We ran rSCAN on K2NiF4-type Sr$_2$HfO$_4$ and found that its ΔH$_f$ is -3.5 eV per atom.
When Ag$_3$Cd$_2$AsO$_6$ (C2/m) ([010]–[100] shear strain: +2.4%) is calculated with HSE06, the calculated band gap is 1.4 eV.
We ran r2SCAN on Gd2Co2B3C (P1) (at 1.5 GPa) and found that its total magnetic moment per atom is 1.8 μB/atom.
When AgNi$_3$In (P-1) is calculated with PBEsol, the total magnetic moment per atom is 0.1 μB/atom.
We ran PBEsol on B3 HfN and found that its K$_0$ is 208 GPa. In the lab, HfN (Fm-3m) shows a bulk modulus of 260 GPa.
We ran LDA on CuPS3 (P42/mnm) (remark: doubtful: the result may have an error that comes from the set-up or the analysis) and found that its CBM effective mass is 1.80 m_e.
When Ga4PBi3 (R3m) is calculated with optB88-vdW, the density of states within about 0.2 eV of the Fermi energy is 0.109 states/eV per atom.
We ran HSE06+D3 on C$_{26}$H$_{18}$Se$_2$ (P-1) (remark: doubtful) and found that its hole effective mass (harmonic mean over directions) is 3.879 m_e.
We ran PET-OMAD-S (machine-learned potential) on HfRh$_5$ (Cmmm) (remark: without LO-TO splitting) and found that its highest Γ-point phonon frequency is 215 cm^-1.
When Hg$_3$CdSe$_2$Te$_2$ (R3m) is calculated with HSE06, the calculated band gap is 0.0 eV.
We ran RPA@r²SCAN on NaLiCrO4 (I-4) and found that its ΔH$_f$ is -2.0 eV per atom.
We ran SevenNet-0 (machine-learned potential) on RuCo2NiAl4 (P4/mmm) (-2.4% biaxial strain in the (100) plane) and found that its E$_{strain}$ is 6.294 meV atom⁻¹ and its average in-plane stress (tensile positive) is -3.477 GPa.
We ran r²SCAN+rVV10 on MnFeZn2 (I4/mmm) (at 3 GPa) and found that its density of states within about 0.2 eV of the Fermi energy is 0.485 states/eV per atom, its average v$_F$ is 5.237 10⁵ m/s, its spin polarization P close to the Fermi level is -50.68 % and its largest single-site spin moment (m$_{max}$) is 3.492 Bohr magnetons.
We ran r²SCAN0 on 2H-MoTe$_2$ (P6$_3$/mmc) ([1-100]–[0001] shear strain: +2.25%) and found that its calculated direct gap E$_g$,dir is 2.211 eV. In the lab, MoTe2 (P63/mmc) shows a smallest direct gap of 1.06 eV (roughly, as the A exciton's energy, at an unstated temperature, by spectroscopic ellipsometry, on exfoliated multilayer flakes).
We ran r2SCAN on ScMn$_2$Ge$_4$ (I4/mmm) and found that its mean atomic volume is 17 Å³/atom.
When Cd2NF (Fd-3m) is calculated with PET-MAD-S 1.6 (machine-learned potential), the polycrystalline longitudinal elastic wave velocity v$_l$ is 4.297 km s⁻¹, the transverse elastic wave velocity in the polycrystal is 1.939 km s⁻¹ and the elastic-constant Debye temperature T$_D$ is 267.7 K.
We ran SevenNet-l3i5 (machine-learned potential) on NbW$_6$Mo (P4/mmm) and found that its mean atomic volume is 16 Å³/atom.
We ran PBEsol on Ti$_3$Cr$_5$ (Im-3m) (remark: doubtful) and found that its calculated band gap is 0.0 eV.
When TaAl2C2 (P63/mmc) is calculated with PET-OMat-S (machine-learned potential), the K$_0$ is 159 GPa.
We ran EAM (force field) on Ru and found that its elastic-constant Debye temperature T$_D$ is 551.1 K. When Ru (P63/mmc) is measured, the Debye temperature is 600 K (hexagonal, approximate).
We ran HSE06 on BiNbO$_4$ (Cmc2$_1$) (+1.5% (001) biaxial strain) and found that its calculated band gap is 3.6 eV. In the lab, unstrained BiNbO4 (phase not stated) shows a band gap of 3.5 eV.
We ran PBEsol+DMFT on Mo3GaC2 (P63/mmc) and found that its largest paramagnetic-state d-shell local moment at long times is 0.166 Bohr magnetons, its maximum equal-time d-shell moment is 1.759 Bohr magnetons and its quasiparticle mass renormalization is 1.113.
When rock-salt YSe (Fm-3m) is calculated with SevenNet-l3i5 (machine-learned potential), the polycrystalline longitudinal elastic wave velocity v$_l$ is 4.331 km s⁻¹, the transverse elastic wave velocity in the polycrystal is 1.996 km s⁻¹ and the elastic-constant Debye temperature T$_D$ is 231.5 K.
When TaMnRhPt (Pmmm) (spins 120° spiral) is calculated with LDA, the largest single-site spin moment (m$_{max}$) is 1.849 Bohr magnetons.